Calculated properties

When SnF2 (C2/c) is measured, the formation enthalpy is -648.5 kJ/mol, or -2.24 eV/atom (298.15 K).
Task: estimate the r²SCAN+rVV10 result for stannous fluoride (SnF$_2$) [Pbcn, orthorhombic] (spin-unpolarized).
Answer: heat of formation -2.45 eV/atom

Task: estimate the r2SCAN meta-GGA result for LiCa3RuO6 [R-3c].
Answer: magnetic moment per atom 0.00 Bohr magnetons per atom

Q: What does HSE06 hybrid DFT give for ZnNiFeGaO$_5$ [P3m1, trigonal]?
A: The volume per atom is 10.6 Å^3/atom.

Q: What does r2SCAN meta-GGA give for YFeSiO$_5$ [C2/c, monoclinic] (remark: not an altermagnet)?
A: The current spin polarization along the optimal direction is 0.00 %, the largest altermagnetic splitting between spin-up and spin-down bands is 0.00 eV and the average altermagnetic (AM) splitting of opposite-spin bands is 0.000 eV.

Task: estimate the r2SCAN meta-GGA result for BaMnO3 [P-6m2].
Answer: computed band gap 2.44 eV

Q: What does r²SCAN+rVV10 give for Cu$_3$PdSbSe$_5$ [P3m1, trigonal]?
A: The volume per atom is 20.9 Å^3/atom.

Q: What does PET-MAD, harmonic, on a structure that the potential relaxed and DFT didn't give for PtIn$_2$GeS$_5$ [Cmcm, orthorhombic]?
A: The MLIP-predicted lowest ω$_{opt}$(Γ) (< 0 if imaginary) is 18 cm⁻¹, the ML-potential frequency of the top Gamma-point phonon excluding the LO shift is 398 cm⁻¹, the lowest vibrational wavenumber among modes that double the unit cell (machine-learned force field, negative when imaginary) is 15 cm⁻¹, the most negative phonon frequency (MLIP, 0 if no imaginary modes) is 0 cm⁻¹, the maximum phonon frequency (machine-learning potential) is 399 cm⁻¹ and the ⟨ω$_{ph}$⟩ (ML potential) is 202 cm⁻¹.

Task: estimate the r²SCAN+rVV10 result for tin dioxide (SnO$_2$) [P321, trigonal].
Answer: magnetic moment per atom 0.00 Bohr magnetons per atom

Q: What does r²SCAN+U give for Fe$_7$O$_{11}$ [C2/c, monoclinic]?
A: The shear modulus is 85 GPa and the elastic modulus is 224 GPa.

Task: estimate the r2SCAN meta-GGA result for NiIr$_5$ [Pmmn, orthorhombic].
Answer: shear modulus 189 GPa and elastic modulus 479 GPa

Q: What does HSE06 hybrid DFT give for SrBiMn$_2$ScO$_3$ [I4mm, tetragonal]?
A: The computed minimum direct energy gap is 1.93 eV.

Task: estimate the r²SCAN+U result for HfW4O12 [P-1].
Answer: energy relative to competing phases 106 meV per atom

Q: What does r2SCAN meta-GGA give for Cr$_3$SiP$_2$ [Pnma, orthorhombic]?
A: The magnetic moment per atom is 0.00 Bohr magnetons per atom.

Q: What does r²SCAN+U give for Cu$_2$NiO$_3$ [C2/c, monoclinic]?
A: The heat of formation is -0.92 eV/atom.

Q: What does r2SCAN meta-GGA give for MgPdC [C2/m, monoclinic]?
A: The magnetic moment per atom is 0.00 Bohr magnetons per atom.

Task: estimate the derived from diffusion Monte Carlo on cohesion (with LDA's fixed nodes) and from the RPA on formation and cohesion (on r²SCAN's orbitals) result for SrI2 [P-3m1].
Answer: cohesive energy missed by the RPA 0.20 eV/atom

Q: What does r2SCAN meta-GGA give for ScRh$_3$O$_6$ [C2/m, monoclinic]?
A: The heat of formation is -1.55 eV/atom.

Q: What does PBEsol+U+V give for CuBeO2 [P42/mmc] (element: Cu)?
A: The mean linear-response U is 9.18 eV, the average metal–ligand intersite Hubbard V from linear response is 0.98 eV and the d-orbital contribution to the valence band maximum from PBEsol+U+V is 11 %.

Task: estimate the r2SCAN meta-GGA result for a (10$\bar{1}$)-oriented BiVTcO$_6$ surface [P1, triclinic] (remark: may be polar).
Answer: surface energy σ 0.74 J m-2

Q: What does r2SCAN meta-GGA give for YNbCo [P$\bar{6}$2m, hexagonal]?
A: The computed band gap is 0.00 eV.

As measured, YPO4 (I41/amd) has a volume of 11.87 Å³/atom (diffraction).
Task: estimate the r2SCAN meta-GGA result for YPO4 [Pnma].
Answer: volume per atom 15.2 Å^3/atom

Q: What does r2SCAN meta-GGA give for CdBe$_2$O$_3$ [Pca2$_1$, orthorhombic]?
A: The calculated density is 5.47 g/cm^3 and the E$_{coh}$ is 5.21 eV/atom.

Q: What does r²SCAN+rVV10 give for YMnAsTe [Pmmn, orthorhombic]?
A: The bulk modulus is 64 GPa.

Q: What does r²SCAN+rVV10 give for the (210) surface of NiTe2 [Fd-3m] (no spin)?
A: The surface energy σ is 0.62 J m-2.

Q: What does r2SCAN meta-GGA give for Mo$_3$N$_4$ [P$\bar{3}$m1, trigonal]?
A: The heat of formation is -0.25 eV/atom.

Task: estimate the r2SCAN meta-GGA result for Ba4Be3Si20 [Pm-3n].
Answer: bulk modulus 78 GPa

Q: What does PET-OMat, harmonic, on a structure that the potential relaxed and DFT didn't give for PtHfIrO$_6$ [Pmn2$_1$, orthorhombic]?
A: The MLIP-predicted lowest ω$_{opt}$(Γ) (< 0 if imaginary) is 17 cm⁻¹, the ML-potential frequency of the top Gamma-point phonon excluding the LO shift is 789 cm⁻¹, the lowest vibrational wavenumber among modes that double the unit cell (machine-learned force field, negative when imaginary) is 9 cm⁻¹, the most negative phonon frequency (MLIP, 0 if no imaginary modes) is 0 cm⁻¹, the maximum phonon frequency (machine-learning potential) is 802 cm⁻¹ and the ⟨ω$_{ph}$⟩ (ML potential) is 378 cm⁻¹.

Q: What does r2SCAN meta-GGA give for TaVGe2 [C2/m]?
A: The volume per atom is 17.1 Å^3/atom.

Q: What does r²SCAN+rVV10 give for BaSr$_3$Ag$_4$Bi$_4$ [P$\bar{3}$m1, trigonal]?
A: The magnetic moment per atom is 0.00 Bohr magnetons per atom.

Q: What does r²SCAN+U give for KMoO2 [R-3m]?
A: The volume per atom is 13.8 Å^3/atom.

Task: estimate the r²SCAN+DMFT at 600 K with a fixed double counting result for A15 trimolybdenum silicide [Pm$\bar{3}$n, cubic].
Answer: percentage of magnetic-ion-derived states at the poorer edge of the DMFT gap E$_g$, reported as 0 if E$_g$ is zero or set by a wide band 0.00 %

Q: What does r²SCAN+rVV10 give for Cu$_3$In$_2$Ga$_3$P$_2$S$_6$ [P$\bar{4}$m2, tetragonal]?
A: The volume per atom is 20.1 Å^3/atom.